DFT results

Task: estimate the optB86b-vdW result for InOCl in Pmmn.
Answer: volume 19.8 Å³ per atom

Task: estimate the HSEsol result for stannite-type HgCu2SiTe4.
Answer: volume 27.2 Å³ per atom

Q: What does optB86b-vdW give for monoclinic AgTlS in No. 11?
A: The volume is 25.0 Å³ per atom.

Q: What does PBE give for cubic Ir4BaP12 in No. 204?
A: The volume is 16.1 Å³ per atom.

Task: estimate the r²SCAN result for tetragonal Al8NiFe4 in No. 121.
Answer: volume 13.1 Å³ per atom

Task: estimate the r²SCAN result for AgIn in Pmma.
Answer: volume 20.4 Å³ per atom

Q: What does r²SCAN give for tetragonal Sn4AgNa4 in No. 88?
A: The volume is 26.2 Å³ per atom.

Q: What does r²SCAN give for monoclinic CuLiF4 in No. 14?
A: The volume is 10.2 Å³ per atom.

Q: What does r²SCAN give for hexagonal Ta3UC2N2 in No. 187?
A: The volume is 11.7 Å³ per atom.

Task: estimate the r²SCAN result for hexagonal RhNiCo4 in No. 174.
Answer: volume 11.3 Å³ per atom

Q: What does r²SCAN give for HfPdGe in P21/m?
A: The volume is 16.8 Å³ per atom.

Task: estimate the PBE result for LaTi3Bi4 in Fmmm.
Answer: volume 24.9 Å³ per atom

Q: What does r²SCAN+U give for Li3NiFe2O6 in P-1?
A: The volume is 8.9 Å³ per atom.

Q: What does PBE give for LiPd2Si in Fm-3m?
A: The volume is 13.2 Å³ per atom.

Task: estimate the r²SCAN result for BeF2 in I4132.
Answer: volume 23.4 Å³ per atom
In experiments on BeF2 (P6222), the volume is 12.43 Å³/atom (diffraction).

Q: What does r²SCAN give for orthorhombic uranium monosilicide in No. 62?
A: The volume is 22.0 Å³ per atom.